With G₀W₀@PBE, we obtain for chrysoberyl (Al2BeO4) (on the r2SCAN structure) a calculated bandgap of 9.5 eV. Measurements on it find a band gap of 9.0 eV (single crystal, 300 K, estimate from VUV reflection and luminescence excitation spectra).